DFT results

HSE06@PBE gives PbSiC2 (space group P3m1, trigonal) a theoretical band gap of 1.38 eV. DFT-PBE predicts that CrPbO4 (space group Cmmm, orthorhombic) has a density of states within about 0.2 eV of the Fermi level of 0.406 states/eV per atom, a spin polarisation near the Fermi level of 97.09 % and a largest spin moment on one atom of 1.827 μB. PET-OMAD-S (machine-learned potential) gives LaYS3 (space group P3m1, trigonal) an elastic constant C44 of 37.81 GPa. SevenNet-0 (machine-learned potential) gives cubic BaFeO3 (space group Pm-3m) a volume of 13.1 Å³ per atom. In the lab, BaFeO3 (R3m) shows a volume of 13.08 Å³/atom (293 K, diffraction).